Computed values

formula; symmetry; case; functional; result; experiment
hcp metallic silver; No. 194; biaxial ε∥ = +0.75%, (11-20) plane; r²SCAN; "lattice constant a 2.922 Å; density 10.23 g/cm³; strain normal to the (11-20) plane -0.683 %"; "unstrained Ag (P63/mmc): a = 2.93, c = 4.79 Å (diffraction); unstrained Ag (cubic close-packed, Fm-3m): density = 10.5 g/cm³"
Na₂CaCo₂F₈; No. 166; -; PBE+U; "lattice constant a 6.092 Å; lattice constant c 18.41 Å"; -
Nb2WMoSe8; Imm2; -; PBE+D3(BJ); "lattice constant a 3.349 Å; lattice constant b 25.26 Å; lattice constant c 5.802 Å; density 7.427 g/cm³; mean distance to the nearest neighbour 2.562 Å; shortest distance from W to its first shell of neighbours 2.541 Å"; -
BaPbHf₂O₆; No. 123; biaxial ε∥ = -1.5%, (001) plane; GGA-PBEsol; "lattice constant a 4.070 Å; lattice constant c 8.326 Å; density 9.603 g/cm³; mean distance to the nearest neighbour 2.213 Å; shortest distance from Hf to its first shell of neighbours 2.035 Å; longest distance from Hf to its first shell of neighbours 2.104 Å"; -
ZrTiN2; Cmmm; +0.5% biaxial strain in the (010) plane; r²SCAN; "lattice constant a 8.922 Å; lattice constant b 12.48 Å; lattice constant c 3.143 Å; density 6.342 g/cm³; mean distance to the nearest neighbour 2.169 Å; shortest distance from Ti to its first shell of neighbours 2.115 Å"; -
FeTaS₄; No. 187; biaxial ε∥ = +1.5%, (0001) plane; rev-vdW-DF2; "lattice constant a 3.295 Å; lattice constant c 11.55 Å; density 5.583 g/cm³; mean distance to the nearest neighbour 2.387 Å; shortest distance from Ta to its first shell of neighbours 2.471 Å; longest distance from Ta to its first shell of neighbours 2.471 Å"; -
Hf₉Co₂As₄; No. 127; -; GGA-PBE; "lattice constant a 12.31 Å; lattice constant c 3.627 Å"; -
GaAlNAs; No. 25; biaxial ε∥ = +2.25%, (001) plane; GGA-PBE; "lattice constant a 3.600 Å; lattice constant b 3.760 Å; lattice constant c 4.983 Å; density 4.570 g/cm³; mean distance to the nearest neighbour 2.130 Å; shortest distance from As to its first shell of neighbours 2.394 Å"; -
InSc2AlN4; P-4m2; +1.5% biaxial strain in the (001) plane; GGA-PBEsol; "lattice constant a 3.447 Å; lattice constant c 9.133 Å; density 4.404 g/cm³; mean distance to the nearest neighbour 2.044 Å; shortest distance from In to its first shell of neighbours 2.159 Å; longest distance from In to its first shell of neighbours 2.159 Å"; -
1T'-tantalum(IV) telluride; -; uniaxial strain ε = +1% along [100]; PBE+D3(BJ); "lattice constant a 14.64 Å; lattice constant b 3.596 Å; lattice constant c 9.243 Å; density 9.517 g/cm³; mean distance to the nearest neighbour 2.741 Å; shortest distance from Ta to its first shell of neighbours 2.671 Å"; "TaTe2 (C2/m): a = 14.76, b = 3.63, c = 9.32 Å (X-ray diffraction at room temperature, on the paper's own axes); unstrained TaTe2 (monoclinic, C2/m): density = 9.4 g/cm³ (298 K)"
Al8P4Sb3As; R3m; -4.5% biaxial strain in the (0001) plane; GGA-PBEsol; "lattice constant a 7.766 Å; lattice constant c 20.55 Å; density 3.620 g/cm³; mean distance to the nearest neighbour 2.398 Å; shortest distance from Al to its first shell of neighbours 2.336 Å; longest distance from Al to its first shell of neighbours 2.618 Å"; -
Mo2N; I41/amd; +1% uniaxial strain along [001]; DFT-LDA; "lattice constant a 4.178 Å; lattice constant c 7.987 Å; density 9.807 g/cm³; mean distance to the nearest neighbour 2.072 Å; shortest distance from N to its first shell of neighbours 2.072 Å; longest distance from N to its first shell of neighbours 2.091 Å"; "unstrained Mo2N (tetragonal, I41/amd): a = 4.21, c = 8.06 Å; unstrained Mo2N (β, tetragonal, I41/amd): density = 9.3 g/cm³"
ordered Sn₀.₂Si₀.₈C; No. 44; -; r²SCAN; "lattice constant a 3.166 Å; lattice constant b 15.91 Å; lattice constant c 4.490 Å; density 4.275 g/cm³; mean distance to the nearest neighbour 1.904 Å"; -
BiSb₃Se₂Te₄; No. 8; biaxial ε∥ = -0.8%, (001) plane; GGA-PBEsol; "lattice constant a 19.92 Å; lattice constant b 4.173 Å; lattice constant c 7.319 Å; density 6.820 g/cm³; mean distance to the nearest neighbour 2.951 Å; shortest distance from Se to its first shell of neighbours 2.812 Å"; -
MoFe2B4; Immm; -; GGA-PBEsol; "lattice constant a 2.964 Å; lattice constant b 3.068 Å; lattice constant c 12.52 Å; density 7.317 g/cm³; mean distance to the nearest neighbour 1.934 Å; shortest distance from B to its first shell of neighbours 1.780 Å"; a = 2.984, b = 3.128, c = 12.7 Å (diffraction, on the paper's own axes)
ZrNbO4; P-4m2; -; GGA-PBEsol; "lattice constant a 3.559 Å; lattice constant c 5.060 Å; density 6.430 g/cm³; mean distance to the nearest neighbour 2.058 Å"; -